compound  space group  system  experimental value  method  result
Au (gold)  Im-3m  -  Au (Fm-3m): volume 16.96 Å³/atom (diffraction)  DFT (PBEsol)  volume 17 Å³ per atom
SiGeCO<sub>2</sub>  C222<sub>1</sub>  -  -  DFT-LDA  mean electron mass 0.55 electron masses
CdI2-type magnesium iodide  -  2D slab, 2-layer slab  -  PBE+D3(BJ)  mean electron mass 0.42 electron masses
CsCNS  Pnma  (100) surface, 7.9 Å film  -  PBE0@PBE  calculated smallest direct gap 5.867 eV